Computed values

rhombohedral ordered PbS0.25Se0.5Te0.25 in R3m, biaxially strained by +1% in the (0001) plane, cell otherwise fixed; PET-OMat-S (machine-learned potential); strain energy per atom 1.802 meV atom⁻¹; mean biaxial stress (tension positive) 0.933 GPa
trigonal CuAlTe2 (copper aluminium ditelluride) in P3m1, at p = 4 GPa; r2SCAN+D3(BJ); average volume per atom 25.4 Å3/atom
orthorhombic tantalum manganese hydride (TaMnH) in Amm2; DFT-PBEsol; density ρ 12.85 g/cm^3; mean nearest-neighbour distance 1.864 Å; a-axis length 4.165 Å; unit-cell edge length b 3.367 Å; unit cell dimension c 4.366 Å; mean distance between the manganese site and the 3 closest atoms 1.739 Å
trigonal Sn2Si3Ge4C in P3m1, at p = 8 GPa; DFT-PBE; average volume per atom 20.3 Å3/atom
tetragonal ordered Ge0.5Sn1.5ZnO3 in P4mm; rev-vdW-DF2; harmonic average of the effective mass of holes over crystal directions 0.862 m0
Ge5Si in Imm2, -0.75% biaxial strain in the (001) plane; DFT (r2SCAN); calculated energy band gap 0.65 eV
hexagonal nickel sulphide; SevenNet-l3i5 (machine-learned potential); average volume per atom 13.3 Å3/atom [expt.: volume = 13.60 Å³/atom (diffraction)]
trigonal tungsten molybdenum chromium nitride (W2MoCrN4) in P-3m1; MACE-MPA-0 (machine-learned potential); frequency of the lowest Γ-point optical mode (negative values denote imaginary frequencies) 86.38 cm^-1
hexagonal molybdenum rhenium sulfide (MoReS4) in P-6m2; revPBE; average DOS within approximately ±0.2 eV of the Fermi level 0.563 states/eV per atom
monoclinic GeSi11 in Cm, under biaxial strain of -0.8% in the (001) plane; DFT (LDA); strain energy per atom 1.552 meV atom⁻¹; mean biaxial stress (tension positive) -1.590 GPa
rhombohedral MgSnSSe in R3m; DFT-PBE; average volume per atom 23.1 Å3/atom
trigonal titanium niobium molybdenum nitride (TiNb2MoN4) in P3m1, under biaxial strain of +1% in the (11-20) plane; DFT-PBE; average DOS within approximately ±0.2 eV of the Fermi level 0.387 states/eV per atom; strain energy per atom 4.023 meV atom⁻¹; mean biaxial stress (tension positive) 6.328 GPa
tetragonal silver bismuth oxide (AgBiO2) in P4mm; hybrid DFT (HSE06); calculated energy band gap 0.85 eV
tetragonal ordered Ge0.25Si0.75 in P-4m2, under biaxial strain of +3% in the (100) plane; DFT (LDA); frequency of the lowest Γ-point optical mode (negative values denote imaginary frequencies) 130.5 cm^-1
triclinic CsTlAs2F12 in P-1, under biaxial strain of -3.6% in the (001) plane; HSE06@PBE; calculated energy band gap 6.00 eV
tetragonal Ba2FeNbO6 (barium ferroniobate) in P4/mmm, under biaxial strain of -1.6% in the (110) plane; LAK; average DOS within approximately ±0.2 eV of the Fermi level 0.089 states/eV per atom; spin polarization ratio near the Fermi energy -26.70 %; maximum local spin moment 4.087 Bohr magnetons
orthorhombic ordered Mg0.75Zn0.25O in Cmmm, -2.4% [010] uniaxial strain; WC; me* 0.30 m0
cubic ZrC (zirconium(IV) carbide) in Fm-3m, constrained to the TaC lattice; DFT-PBEsol; average DOS within approximately ±0.2 eV of the Fermi level 0.134 states/eV per atom; G_VRH 231.6 GPa; E_VRH 585.3 GPa; single-crystal elastic constant C11 877.7 GPa; single-crystal elastic constant C12 180.3 GPa; single-crystal elastic constant C44 175.1 GPa [expt.: unstrained ZrC (B1, Fm-3m): shear modulus = 178 GPa (300 K); unstrained ZrC (cubic, NaCl-type, Fm-3m): Young's modulus = 388 GPa]
SnCuO2, sheet, +0.8% uniaxial strain along a shortest lattice vector; DFT-PBEsol (remark: doubtful); vacuum work function 5.16 eV
Si2GeSn in Pmm2, +1% uniaxial strain along [001]; DFT-PBEsol; strain energy per atom 0.639 meV atom⁻¹; uniaxial stress (tension positive) 0.866 GPa
B3Sb2As in Imm2, -0.75% biaxial strain in the (001) plane; DFT-PBEsol; calculated energy band gap 0.59 eV
orthorhombic BaTiO3 (barium metatitanate) in Amm2, +3% [010] uniaxial strain; DFT-PBEsol; harmonic average of the effective mass of holes over crystal directions 1.237 m0; strain energy per atom 6.680 meV atom⁻¹; uniaxial stress (tension positive) 5.523 GPa
B2PN, free-standing 2D crystal, uniaxial ε = -1.6% along the shortest lattice translation; DFT-PBE; IP 4.60 eV
monoclinic ordered Zr0.5Ti0.5N in C2/m, C2/m ordering; DFT-PBEsol; formation enthalpy -1.91 eV atom⁻¹
Fe3Au3O8 in R32, -3% biaxial strain in the (0001) plane, other dimensions held; DFT-PBE; average DOS within approximately ±0.4 eV of the Fermi level 0.541 states/eV per atom; spin polarization ratio near the Fermi energy -66.86 %; maximum local spin moment 2.300 Bohr magnetons; mean biaxial stress (tension positive) -10.73 GPa
trigonal ordered Sn0.25Si0.75C in P3m1, biaxially strained by +3% in the (0001) plane, cell otherwise fixed; GW (G0W0@PBE); calculated energy band gap 1.99 eV
TiTaNbC3 in P3m1, +2.25% biaxial strain in the (10-10) plane, other dimensions held; MACE-MPA-0 (machine-learned potential); strain energy per atom 24.71 meV atom⁻¹; mean biaxial stress (tension positive) 15.20 GPa
monoclinic ordered Hf0.75Zr0.25S2 in C2/m, under biaxial strain of +1.5% in the (100) plane; PET-OMat-S+D3(BJ) (machine-learned potential); average volume per atom 22.1 Å3/atom
tetragonal Sr2FeO3F in P4/nmm; DFT-PBEsol (remark: doubtful); average DOS within approximately ±0.4 eV of the Fermi level 0.260 states/eV per atom; spin polarization ratio near the Fermi energy -61.86 %
rhombohedral NiO (nickelous oxide) in R-3m, sheared by +1.8% between the [11-20] and [1-100] axes; rigid-ion Morse (force field); highest Gamma-point phonon wavenumber of the calculated cell 722.8 cm^-1; strain energy per atom 1.079 meV atom⁻¹; shearing stress 2.089 GPa
In8Se7S in Cm; hybrid DFT (HSE06); calculated energy band gap 1.06 eV
monoclinic Al6N5Sb in Cm; MACE-MPA-0 (machine-learned potential); G_VRH 49.78 GPa; E_VRH 127.4 GPa; VRH Poisson's ratio 0.280; polycrystalline longitudinal sound velocity 6.744 km s⁻¹; polycrystalline shear wave velocity 3.731 km s⁻¹; Debye characteristic temperature from elastic data 517.4 K